Within PET-OMAD-S (machine-learned potential), a sheet of MoS2 (+2% uniaxial strain along a shortest lattice vector) (remark: without LO-TO splitting) is found to have a top zone-centre optical mode of 458 cm⁻¹.
Within PBEsol, rock-salt ScN (space group Fm-3m) (remark: without LO-TO splitting) is found to have a top zone-centre optical mode of 312 cm⁻¹. In the lab, ScN (Fm-3m) shows a highest zone-centre phonon of 340.7 cm⁻¹ (film, spectroscopic ellipsometry).
GaNbS₄ (space group P2/m, No. 10) was studied in PET-OMAD-S+D3(BJ) (machine-learned potential) (remark: without LO-TO splitting), where its top zone-centre optical mode equals 355 cm⁻¹.
BaCa₃O₄ (space group C2/m, No. 12) was studied in MACE-MPA-0 (machine-learned potential) (remark: without LO-TO splitting), where its top zone-centre optical mode equals 443 cm⁻¹.
Al₂AsSb (space group P3m1, No. 156) was studied in PBE+D3 (remark: without LO-TO splitting), where its top zone-centre optical mode equals 354 cm⁻¹.
rock-salt indium(II) telluride (-2% strain applied along the [001] axis) was studied in PET-OMat-S (machine-learned potential) (remark: without LO-TO splitting), where its top zone-centre optical mode equals 93 cm⁻¹.
defect chalcopyrite mercury gallium sulfide ((001) plane strained biaxially by +1.5%) was studied in PBEsol (remark: without LO-TO splitting), where its top zone-centre optical mode equals 353 cm⁻¹.
Within PBEsol, LiCaP (space group P6̄2m, No. 189) ((0001) plane strained biaxially by -1%) (remark: without LO-TO splitting) is found to have a top zone-centre optical mode of 406 cm⁻¹.